Calculated properties

According to HSE06@PBE, Al$_{2}$B$_{3}$P$_{5}$ (Cm, monoclinic) has a calculated smallest direct gap of 1.516 eV.

At the HSEsol level, In$_{2}$AlP$_{2}$As (P3m1, trigonal) shows a calculated smallest direct gap of 1.436 eV.

According to DFT-LDA, SnBiSbTe4 (R3m) has a calculated smallest direct gap of 0.187 eV.

At the HSE06 hybrid DFT level, Bi$_{2}$O$_{2}$Se (I4/mmm, tetragonal) shows a calculated smallest direct gap of 2.053 eV.

At the HSE06@PBE level, a nanosheet of Sn$_{3}$S$_{5}$Se (R3, rhombohedral) (1 layer) shows a calculated smallest direct gap of 2.474 eV.

Experiment gives BiTeI (P-3m1) a band gap of 0.38 eV. At the PBE+D3(BJ) level, BiTeI (P6$_{3}$mc, hexagonal) shows a calculated smallest direct gap of 1.166 eV.

At the HSE06@PBE level, the (100) face of Ga$_{4}$AlPAs$_{4}$ (Imm2, orthorhombic) (6.0 Å film) shows a calculated smallest direct gap of 1.179 eV.

At the DFT-LDA level, GeSnO4 (Cmmm) shows a calculated smallest direct gap of 0.653 eV.

When SnS2 (P-3m1) is measured, the smallest direct gap is 2.88 eV (optical measurement). At the PBEsol+D3(BJ) level, 2H-SnS$_{2}$ shows a calculated smallest direct gap of 1.522 eV.

As measured, bulk NaCl (rock salt, Fm-3m) has a band gap of 8.75 eV (mostly low-temperature values). At the HSE06@PBE level, the (001) face of rock-salt NaCl (11.2 Å film) shows a calculated smallest direct gap of 6.370 eV.

According to PBE+D3(BJ), the (100) face of Ga$_{2}$AlAs$_{3}$ (Imm2, orthorhombic) (10.1 Å film) has a calculated smallest direct gap of 1.310 eV.

As measured, bulk GeO2 (hexagonal, quartz type, P3121) has a band gap of 6.6 eV. At the PBE0@PBE level, the (0001) face of hexagonal GeO$_{2}$ (5.7 Å film) shows a calculated smallest direct gap of 4.779 eV.

At the revTPSS level, a nanosheet of ordered In$_{0.5}$Ga$_{0.5}$Se (R3m, rhombohedral) (2 layers) shows a calculated smallest direct gap of 1.203 eV.

Experimentally, bulk Al2O3 (α (corundum), R-3c) has a band gap of 9.0 eV (approximate value). According to PBE0@PBE, the (110) face of theta-Al$_{2}$O$_{3}$ (11.4 Å film) has a calculated smallest direct gap of 5.843 eV.

At the DFT (PBEsol) level, GeTiO$_{4}$ (Cmmm, orthorhombic) shows a calculated smallest direct gap of 1.247 eV.

In the lab, GeSe (Pnma) shows a smallest direct gap of 1.52 eV (nanostructure, 4 layers, diffuse reflectance). According to DFT-LDA, a nanosheet of alpha-GeSe (2 layers) has a calculated smallest direct gap of 0.928 eV.

At the r2SCAN meta-GGA level, cubic SrF$_{2}$ shows a calculated smallest direct gap of 7.783 eV.

As measured, bulk BaZrS3 (Pnma) has a band gap of 1.78 eV (powder, diffuse reflectance). According to HSE06@PBE, the (11-20) face of BaZrS$_{3}$ (P3m1, trigonal) (4.5 Å film) has a calculated smallest direct gap of 3.858 eV.

At the LDA (VWN) level, a nanosheet of GeSb$_{2}$Se$_{2}$Te$_{2}$ (R3m, rhombohedral) (1 layer) shows a calculated smallest direct gap of 0.760 eV.

Experimentally, bulk HfO2 (phase not stated) has a smallest direct gap of 5.9 eV. At the DFT (PBEsol) level, the (001) face of anatase HfO$_{2}$ (I4$_{1}$/amd, tetragonal) (13.1 Å film) shows a calculated smallest direct gap of 3.772 eV.

According to HSE06@PBE, the (010) surface of Ge4SSeTe2 (Cm) (6.0 Å film) has a calculated smallest direct gap of 1.244 eV.

Experiment gives bulk AgInTe2 (I-42d) a smallest direct gap of 1.12 eV (300 K, absorption). According to DFT (PBE), the (110) face of AgInTe$_{2}$ (I-42d, tetragonal) (4.6 Å film) has a calculated smallest direct gap of 1.520 eV.

In the lab, AlN (F-43m) shows a smallest direct gap of 5.93 eV (film, spectroscopic ellipsometry). According to DFT (PBE), the (110) face of AlN (F-43m, cubic) (7.7 Å film) has a calculated smallest direct gap of 2.641 eV.

According to r2SCAN meta-GGA, YScInN$_{3}$ (Imm2, orthorhombic) has a calculated smallest direct gap of 1.983 eV.